DFT results

According to DFT-PBEsol, W2Y2Se9 (P-1) (remark: without LO-TO splitting) has a highest zone-center phonon of 303 cm⁻¹.

At the DFT-r2SCAN level, Ca4BaTe5 (C2/m) shows a formation energy of -1.94 eV per atom.

According to DFT (LDA), CaCs2I3Cl (Immm) (remark: doubtful: it includes the strain energy of another functional's geometry) has a formation energy of -2.03 eV per atom.

According to PET-OMAD-S (machine-learned potential), Mg3ZnZr4Bi4 (I4mm) has a transverse speed of sound in a polycrystal of 1.907 km/s and an elastic Debye temperature of 220.0 K.

At the PBEsol+SOC level, In2CuAsSe2 (I-4m2) (-3% biaxial strain in the (001) plane) shows an energy relative to the unstrained cell of 10.24 meV/atom and a mean in-plane stress, positive in tension of -2.209 GPa.

At the DFT-r2SCAN level, Zn4MgO5 (R-3m) shows a lattice constant a of 3.011 Å, a lattice constant c of 36.81 Å, a density of 6.307 g/cm³ and a mean distance to the nearest neighbour of 2.123 Å.

Measurements on ZnSe (F-43m) find a volume of 22.76 Å³/atom (diffraction). According to DFT (LDA), zinc-blende ZnSe (F-43m) has a volume of 21.7 Å³ per atom.

At the DFT-HSE06 level, Mg5S3SeTe (Imm2) shows a calculated smallest direct gap of 2.831 eV.

According to DFT-PBEsol, K4SiGeP4 (I222) (-2% uniaxial strain along [001]) has a lowest optical phonon at the zone centre (negative if imaginary) of 74.16 cm⁻¹, a mean electronic relative permittivity of 5.925 and a long-wavelength refractive index (mean over directions) of 2.434.

According to DFT-PBEsol, Ir2TaMg (I4/mmm) has a lowest optical phonon at the zone centre (negative if imaginary) of 120.8 cm⁻¹, a resistivity from phonons at 300 K (in the basal plane) of 64.83 μΩ cm, a resistivity from phonons at 300 K (along c) of 4.611 μΩ cm, an electron-phonon coupling constant λ of 0.226 and an electrons' mean free path at 300 K of 19.14 nm.

According to revTPSS, AgNaS (P4/nmm) has a hole mass (harmonic mean over directions) of 0.283 m_e.

According to vdW-DF2, SnMg2SiO6 (R3) has a calculated band gap of 3.05 eV.

According to PET-OMAD-S (machine-learned potential), AuSe2 (P63/mmc) has a volume of 23.9 Å³ per atom.

At the SevenNet-0 (machine-learned potential) level, RuLiF6 (P312) shows a formation energy of -2.02 eV per atom.

According to r2SCAN-L, Ga5AlSb6 (R3) has an electron effective mass of 0.04 electron masses.

At the vdW-DF level, ZnCa3O4 (I4/mmm) shows a bulk modulus of 107 GPa.

Experimentally, Mg0.5Zn0.5O (alloy) has a band gap of 4.5 eV (film, metastable solid solution). According to evGW0@r2SCAN, ZnMgO2 (P4/mmm) (-0.5% uniaxial strain along [110]) has a calculated band gap of 4.12 eV.

According to r2SCAN0, Cd2Zn3S5 (I-4m2) has a calculated smallest direct gap of 3.643 eV.

According to HISS, BiSn6Au3Sb2 (C2/m) (-0.75% uniaxial strain along [001]) has a density of states within about 0.4 eV of the Fermi level of 0.373 states/eV per atom, an energy relative to the unstrained cell of 0.172 meV/atom and a uniaxial stress, positive in tension of -0.423 GPa.

According to OFR2, Co2ZrLaSi2 (P-3m1) (-3% biaxial strain in the (0001) plane) has a density of states within about 0.2 eV of the Fermi level of 0.898 states/eV per atom.

At the PET-MAD-S 1.6 (machine-learned potential) level, Al5In3P6As2 (R3m) (remark: without LO-TO splitting) shows a highest zone-center phonon of 462 cm⁻¹.

According to AM05, Mg2K2SbP (P4mm) (1 + 1 superlattice) has a volume of 28.4 Å³ per atom.

At the AM05 level, GaY4N5 (Imm2) shows a calculated band gap of 1.43 eV.

According to r2SCAN+rVV10, PtTeClF (P-1) has a volume of 20.9 Å³ per atom.